Calculated properties

monoclinic MgLa2TiO6 in #14 | CHGNet 0.3.0 (machine-learned potential) | volume per atom: 12.5 Å³ per atom [observed: volume 12.10 Å³/atom (diffraction)]
monoclinic Mg2YPO6 in #9 | MACE-MPA-0 (machine-learned potential) (remark: without LO-TO splitting) | ω_max(Γ): 859 cm-1
monoclinic Pd2GeSi in #11 | PET-OMat-S (machine-learned potential) | E_f: -0.49 eV/atom
rock-salt ScSb in Fm-3m, on the lattice of ScBi | PBE | calculated E_gap: 0.00 eV
tetragonal PbSnSeTe in #123, -1% uniaxial deformation along [110] | PBEsol | total energy per atom referenced to zero strain: 1.327 meV per atom | uniaxial normal stress (compression negative): -1.416 GPa
tetragonal CoPtCuNi in #99 | SCAN | net spin moment: 0.69 Bohr magnetons per atom
monoclinic ZrTiWSi6 in #3 | PET-OMAD-S (machine-learned potential) | E_f: -0.56 eV/atom
ScInSiGeO7 in P1, -1.2% biaxial strain in the (001) plane | r2SCANh | calculated E_g^dir: 4.979 eV
Ga3AlAs4 in Amm2 | LDA | lowest q = 0 optical phonon frequency ν_opt (minus sign if imaginary): 54.79 cm-1
orthorhombic NbTaO4 in #65 | PET-OMat-S (machine-learned potential) | volume per atom: 12.2 Å³ per atom
rhombohedral CdCl2 in #166, shear strain of +1.5% between the [1-100] and [0001] directions | r2SCAN+D3(BJ) | mean distance to the closest neighbouring atom: 2.639 Å | minimum first-shell distance around Cd: 2.639 Å | longest Cd bond length in the first coordination shell: 2.643 Å
orthorhombic Fe2SiO4 in #42 | PBE (remark: doubtful) | electronic density of states near the Fermi level (within about 0.4 eV): 0.451 states/eV per atom